monoclinic CuSeO₃ (cupric selenite) (No. 11) / PBEsol / average distance from the Cu site to its first coordination shell 2.111 Å
rhombohedral Li₃BaSr₂P₃ (No. 155) / WC (remark: doubtful: it includes the strain energy of another functional's geometry) / ΔE_mix vs. P-6m2 LiSrP and P-6m2 LiBaP 6.260 meV per atom
tetragonal MgTaIr₂ (No. 139) / r2SCAN / formation energy from the elements -0.7 eV per atom
tetragonal Sr₃CaCu₂ (No. 123) / PBEsol / intrinsic resistivity at 300 K 30 μΩ-cm
monoclinic BaSr₂La₃N₃O₃ (No. 8) / r2SCAN / relative permittivity εr (electronic contribution, averaged over directions) 5.569 / long-wavelength refractive index n∞ averaged over polarisation directions 2.360
Lu6In3PN2 (C2/m) / LDA / DOS within ~0.4 eV of EF 0.424 states/eV per atom
tetragonal CdZn₃Te₄ (No. 115), -0.8% biaxial strain in the (001) plane / CAM-B3LYP / theoretical bandgap energy 4.5 eV
tetragonal LaSb₂O₄Cl (No. 123) / PBEsol / orientationally averaged effective hole mass (harmonic average) 0.744 m_0 / polycrystalline shear modulus in the Voigt-Reuss-Hill approximation 33.54 GPa / Young's modulus (Voigt–Reuss–Hill average) 88.14 GPa / c11 175.3 GPa / c12 82.45 GPa
trigonal AlIn₃O₄F₄ (No. 156) / PBEsol / calculated density 4.944 g/cm^3 / mean nearest-neighbour (NN) spacing 1.938 Å / lattice constant a 6.878 Å / c 4.193 Å / average distance between In and its 5 nearest neighbours 2.078 Å
rhombohedral Ba₃V₂O₈ (barium orthovanadate) (No. 166) / r2SCAN+SOC / theoretical bandgap energy 4.2 eV; vs measured: band gap 3.57 eV (powder, UV-vis diffuse reflectance)
Li2PbF6 (P-31m) / LDA / lowest zone-centre optic mode frequency (negative when imaginary) 125.0 cm^-1
ZnAl4Si (I41/amd) / r2SCAN / phonon-limited in-plane resistivity ρab at 300 K 13.47 μΩ-cm / ρph(300 K) along c 15.29 μΩ-cm / dimensionless electron–phonon coupling λel-ph 0.652 / mean free path of electrons at 300 K 7.882 nm
tetragonal ZrAuLi (No. 107) / PBEsol / polycrystalline shear modulus in the Voigt-Reuss-Hill approximation 19.55 GPa / Young's modulus (Voigt–Reuss–Hill average) 54.94 GPa / c11 96.33 GPa / c12 94.52 GPa / c13 87.21 GPa / c33 157.2 GPa
tetragonal MgSi₄ (No. 87) / PBEsol / theoretical bandgap energy 0.0 eV
rhombohedral Sc₃In₂Al₂N₇ (No. 166), -2% biaxial strain in the (0001) plane / r2SCAN+rVV10 / theoretical smallest valence-to-conduction band gap at the same k-point 1.436 eV
Pt3Al (Pm-3m), +0.8% biaxial strain in the (110) plane / CHGNet 0.3.0 (machine-learned potential) / ΔE vs. the undeformed cell 0.862 meV per atom / half-trace of the in-plane stress tensor (compression negative) 1.300 GPa
tetragonal CaAg₂Zn₂ (No. 139) / HSE06 / lowest zone-centre optic mode frequency (negative when imaginary) 76.14 cm^-1
hexagonal SrO (strontium monoxide) (No. 194) / HSE06 / theoretical bandgap energy 4.4 eV; vs measured: SrO (Fm-3m): band gap 5.8 eV
orthorhombic AlBNP (No. 26), -1.5% biaxial strain in the (100) plane / GW (G0W0@r2SCAN) / theoretical smallest valence-to-conduction band gap at the same k-point 1.892 eV
hexagonal AgAl₂B₆ (No. 191) / optB86b-vdW / formation energy from the elements 0.2 eV per atom
orthorhombic VWNbC₃ (No. 44) / r2SCAN / calculated density 9.848 g/cm^3 / mean nearest-neighbour (NN) spacing 2.139 Å / lattice constant a 3.066 Å / b 4.346 Å / c 9.205 Å / average W-site bond length (6 nearest neighbors) 2.172 Å
PbSn2Se2Te (P3m1) / LDA (remark: doubtful: the gap is so narrow that the bands may be crossed or inverted) / theoretical bandgap energy 0.1 eV
rhombohedral VPbO₂ (No. 166), +3% uniaxial strain along [1-100], other dimensions held / PBEsol / lowest zone-centre optic mode frequency (negative when imaginary) 36.14 cm^-1
orthorhombic La₃As₂Se (No. 71) / r2SCAN / calculated density 6.092 g/cm^3 / mean nearest-neighbour (NN) spacing 3.059 Å / lattice constant a 4.361 Å / b 6.163 Å / c 13.09 Å / average Se-site bond length (6 nearest neighbors) 3.115 Å